Simulation summary

Crystal  Symmetry  System  Theory  Result  experimental value
ZnIn$_{2}$GeO$_{6}$  #148  Si$_{\mathrm{Ge}}$, 1 out of 4  DFT-PBE  cell length a 5.401 Å; length of lattice vector c 13.56 Å; average distance from the impurity site to the 6 nearest atoms 1.835 Å; relative change in volume per atom -1.720 %  -
open-framework Si (Si24)  -  -  DFT-PBE  cell length a 3.850 Å; lattice parameter b 10.75 Å; length of lattice vector c 12.75 Å  a = 3.815, b = 10.684, c = 12.628 Å (single crystal, 100 K, single-crystal X-ray diffraction, on the paper's own axes)
Pb$_{6}$SeS$_{5}$  #12  Bi$_{\mathrm{Pb}}$ (site 1 of 2), 5.56% Bi-doped  DFT-PBE  cell length a 7.416 Å; lattice parameter b 12.79 Å; length of lattice vector c 7.419 Å; average distance from the impurity site to the 6 nearest atoms 2.909 Å; relative change in volume per atom -0.065 %  -
NaCu$_{3}$TiSe$_{4}$  #215  -  DFT-PBE  cell length a 5.919 Å; theoretical density 4.624 g cm⁻³; mean NN distance 2.470 Å; mean Cu–neighbor distance (4 nearest neighbors) 2.511 Å  -
GeSb$_{2}$Se$_{2}$Te$_{2}$  #160  -  rev-vdW-DF2  cell length a 4.155 Å; length of lattice vector c 39.72 Å; theoretical density 6.117 g cm⁻³; mean NN distance 2.888 Å; average spacing between neighboring layers 13.24 Å  -
NbMoB$_{4}$  #191  -  DFT-PBEsol  cell length a 3.076 Å; length of lattice vector c 6.473 Å  -
SnZnSe$_{2}$  #160  Al$_{\mathrm{Zn}}$, 25% Al-doped  PBE+D3(BJ)  cell length a 3.937 Å; length of lattice vector c 23.78 Å; average distance from the impurity site to the 3 nearest atoms 2.388 Å; relative change in volume per atom -0.492 %  -
CrSi$_{2}$  #139  -  DFT-PBE  cell length a 3.087 Å; length of lattice vector c 7.540 Å; theoretical density 5.000 g cm⁻³; mean NN distance 2.476 Å; minimum nearest-neighbour distance 2.461 Å  CrSi2 (C40, P6222): density = 4910 kg/m³
Sn$_{3}$Si$_{4}$Ge$_{7}$  #119  -  DFT-PBE  cell length a 4.136 Å; length of lattice vector c 41.07 Å  -
Nb4C3  R-3m  -  DFT-PBEsol  cell length a 3.123 Å; length of lattice vector c 30.43 Å; theoretical density 7.904 g cm⁻³; mean NN distance 2.181 Å; minimum nearest-neighbour distance 2.149 Å  a = 3.14, c = 30.1 Å (laitakarite type)
SnSSe  C2  Al substituting for Sn (next to 2 S and 4 Se), 1 in 8  DFT-r2SCAN  cell length a 12.94 Å; lattice parameter b 7.566 Å; length of lattice vector c 7.382 Å; average distance from the impurity site to the 6 nearest atoms 2.549 Å; relative change in volume per atom -2.862 %  -
Ti$_{2}$TaMoSi$_{4}$  #25  -  DFT-r2SCAN  cell length a 3.032 Å; lattice parameter b 8.117 Å; length of lattice vector c 4.859 Å; theoretical density 6.734 g cm⁻³; mean NN distance 2.614 Å; mean Mo–neighbor distance (12 nearest neighbors) 2.762 Å  -
NiB  Cmcm  -  DFT-PBE  cell length a 2.948 Å; lattice parameter b 7.361 Å; length of lattice vector c 2.983 Å  a = 2.925, b = 7.396, c = 2.966 Å (diffraction, on the paper's own axes)
Ga$_{3}$As$_{2}$Sb  #44  -  DFT-PBEsol  cell length a 4.116 Å; lattice parameter b 12.32 Å; length of lattice vector c 5.801 Å; theoretical density 5.425 g cm⁻³; mean NN distance 2.480 Å; minimum nearest-neighbour distance 2.455 Å  -
TlIn  #166  Cd$_{\mathrm{Tl}}$, 1 out of 16  DFT-PBE  cell length a 3.452 Å; length of lattice vector c 17.02 Å; average distance from the impurity site to the 12 nearest atoms 3.419 Å; relative change in volume per atom -0.941 %  -
YIrAl  #74  Zn$_{\mathrm{Al}}$, 12.5% Zn-doped  DFT-PBEsol  cell length a 5.284 Å; lattice parameter b 5.617 Å; length of lattice vector c 7.214 Å; average distance from the impurity site to the 6 nearest atoms 2.656 Å; relative change in volume per atom -0.290 %  -